Computed values

Compound  Symmetry  System  Method  Result  experimental value
AlTi$_4$N$_5$  R$\bar{3}$m  spin-orbit: if heavy  anisotropic Eliashberg theory in r²SCAN  T$_c$ (anisotropic Eliashberg, r2SCAN, any SOC correction included) 9.0 K  -
In$_7$HfO$_{12}$  R$\bar{3}$  -  r2SCAN meta-GGA  elastic shear modulus 57 GPa; Young's modulus 152 GPa  -
CsPrMgCd$_2$S$_5$  P3m1  carriers: electrons  PBEsol, with HSE06's band energies  acoustic-mode share of the resistance to electron transport, to the nearest 5 percent 0.00 %; HSE06 electron DOS effective mass 0.27 m_e  -
D03 LaMg$_3$  -  -  r2SCAN meta-GGA  r2SCAN logarithmically averaged phonon energy ħω_log 13.5 meV; twice the first moment of the Eliashberg function α²F(ω) 90 meV²  -
Sc$_7$Ti$_2$TaN$_{10}$  P$\bar{1}$  -  r2SCAN meta-GGA  volume 10.8 Å3/atom  -
RbBaTiTaO6  Cmc21  -  r2SCAN meta-GGA  crystallographic density D$_x$ 6.65 g/cm3; energy relative to competing phases 23 meV/atom; cohesive energy (E$_{coh}$) 6.37 eV atom⁻¹  -
Au$_2$InSb  P$\bar{6}$m2  -  phonons alone in r²SCAN, at 300 K  electron λ$_{mfp}$ (300 K, r2SCAN) 8.7 nm  -
ilmenite-type CaSnO$_3$  -  -  HSE06 hybrid DFT  computed minimum direct band gap 5.07 eV; computed energy gap including spin-orbit interaction 4.79 eV  band gap = 4.4 eV (powder, optical absorption)
Mg$_2$MnPd$_3$Te$_3$  Imm2  double counting: fixed, bands: r2scan, kelvin: 600  r²SCAN+DMFT at 600 K with a fixed double counting  relative change in resistivity for a tenfold reduction in the assumed scattering rate 76 %  -
β-PdBi$_2$(001) surface  -  -  r²SCAN+rVV10  surface energy γ 0.37 J m⁻²  -
ScZrN$_2$  P6$_3$/mmc  -  r2SCAN meta-GGA  E$_f$ -2.04 eV atom⁻¹  -
marcasite-type RuTe$_2$  Pnnm  carriers: electrons  full matrix elements in PBEsol, on HSE06's bands  μ$_e$ from full e–ph matrix elements 120 cm²/Vs  -
CaGa$_2$N$_2$  P6$_3$/mmc  carriers: electrons  HSE06 with spin-orbit coupling where it matters, over all directions  average electron effective mass 0.22 m_e  -
CsGaSb₃As  Pnma, No. 62  -  r²SCAN+rVV10  volume 32.7 Å3/atom  -
ordered Mg$_{0.75}$Cd$_{0.25}$Po  P$\bar{4}$3m  -  r²SCAN+rVV10  bulk elastic modulus 34 GPa  -
BeSiN2  P-4m2  -  r²SCAN+rVV10  bulk elastic modulus 249 GPa  -